Computed values

In$_5$GaAlP$_7$ in R3m, ε$_{biax}$ = -2.4% in the (0001) plane by PET-OMat-S (machine-learned potential) -> strain-induced change in total energy 12.93 meV/atom, avg. in-plane stress (+ = tension) -3.565 GPa
FeGaO$_4$ in I4$_1$md, biaxially strained by +1.6% in the (001) plane, cell otherwise fixed by DFT (r2SCAN) -> maximum local spin moment 2.328 Bohr magnetons, avg. in-plane stress (+ = tension) 6.601 GPa, electronic density of states near the Fermi level (within about 0.4 eV) 0.169 states/eV per atom
TaCu in R-3m by BLYP -> ΔE$_f$ 0.22 eV/atom
ScSeTe in P$\bar{1}$ by DFT (PBEsol) (remark: doubtful: the gap is so narrow that the bands may be inverted) -> hole conductivity effective mass (directional harmonic mean) 0.194 m₀
Hg$_2$SnSiP$_4$ in I$\bar{4}$, with the lattice vectors of Hg$_2$GeSiP$_4$ by DFT (r2SCAN) -> second-order elastic constant C$_{33}$ 123.8 GPa, second-order elastic constant C$_{44}$ 50.94 GPa, Poisson's ratio ν$_H$ in the Hill approximation 0.335, polycrystalline longitudinal sound velocity 4.842 km/s, transverse elastic wave velocity in the polycrystal 2.413 km/s, θ$_D$^el 288.8 K
B2Ni3Sm in P6/mmm, #191 by MACE-MPA-0 (machine-learned potential) (remark: doubtful: it relaxed to a cell whose proportions differ from the given one's by over 8%) -> second-order elastic constant C$_{44}$ 91.39 GPa, Poisson's ratio ν$_H$ in the Hill approximation 0.277, polycrystalline longitudinal sound velocity 6.035 km/s, transverse elastic wave velocity in the polycrystal 3.349 km/s, θ$_D$^el 492.2 K
n-decane (C$_{10}$H$_{22}$), at 1 GPa by mBJ -> average electron effective mass 1.04 m₀
Ti4VGa3 in I4/mmm by DFT (r2SCAN) -> B$_0$ 136 GPa
Au$_2$AlBSe$_4$ in I$\bar{4}$ by r2SCAN-L -> average electron effective mass 0.09 m₀
plutonium(III) oxysulfide in P$\bar{3}$m1 by DFT (r2SCAN) -> minimum optical phonon frequency ω$_{min}$ at the Γ point (imaginary modes negative) 79.99 1/cm
ZnHgV$_2$O$_7$ in C2, C2 chemical order, 100% hetero-pairs by DFT (PBEsol) -> strong-absorption onset (α = 10 μm⁻¹) 2.684 eV, R at 589 nm 22.92 %, real refractive index (589 nm) 2.837, extinction coefficient at 589 nm 0.012, real refractive index (193 nm) 1.704, extinction coefficient at 193 nm 1.529
TaRuCoGa in F$\bar{4}$3m, biaxially strained by +2% in the (111) plane, cell otherwise fixed by DFT (PBEsol) -> magnetic moment per atom 0.25 μB/atom
TaCr$_5$ in Cmmm by DFT (r2SCAN) -> volumetric mass density 9.832 g/cm^3, average nearest-neighbor distance 2.438 Å, lattice constant a 4.158 Å, lattice parameter b 12.26 Å, lattice parameter c 2.921 Å, average nearest-neighbor distance at the 8-coordinate Ta site 2.574 Å
AlBNSb in P3m1 by PET-MAD-S 1.6 (machine-learned potential) -> average volume per atom 15.0 A^3/atom
3R-tungsten disulfide by HSE06+D3 -> average volume per atom 18.0 A^3/atom; vs expt.: volume = 17.74 Å³/atom (diffraction)
BaLaNiSbO$_6$ in Cm, at 8 GPa by hybrid DFT (HSE06) -> lattice constant a 9.674 Å, lattice parameter b 5.588 Å, lattice parameter c 5.639 Å, volumetric mass density 7.401 g/cm^3, average nearest-neighbor distance 2.074 Å, shortest Sb–X distance (X in the first shell) 1.949 Å
orthorhombic barium disilicide in Pnma, ε$_{biax}$ = -1.5% in the (010) plane by DFT (r2SCAN) -> longest Si–X distance (X = first-shell neighbor) 2.411 Å, strain perpendicular to the (010) plane 0.994 %
C$_{13}$H$_9$NSe in P2$_1$2$_1$2$_1$, at 4 GPa by rVV10 -> minimum optical phonon frequency ω$_{min}$ at the Γ point (imaginary modes negative) 33.91 1/cm
SrAu4As4 in I4/m by DFT (PBEsol) -> electronic density of states near the Fermi level (within about 0.2 eV) 0.259 states/eV per atom
C$_{14}$H$_{12}$F$_4$At$_2$N$_2$ in P2$_1$/c by r2SCAN+D4 (remark: doubtful) -> average electron effective mass 2.70 m₀
AuAgF$_6$ in P312 by DFT (r2SCAN) -> ΔE$_f$ -1.20 eV/atom
SrCaAu4Sn4 in P4mm by TM (remark: doubtful: it includes the strain energy of another functional's geometry) -> ΔE$_f$ -0.51 eV/atom
RbY$_2$TlSe$_4$ in P$\bar{6}$m2 by LAK (remark: doubtful: it includes the strain energy of another functional's geometry) -> ΔE$_f$ -1.78 eV/atom
Zr2Si in I4/mcm by SevenNet-l3i5 (machine-learned potential) -> average volume per atom 19.5 A^3/atom; vs expt.: volume = 19.39 Å³/atom (diffraction)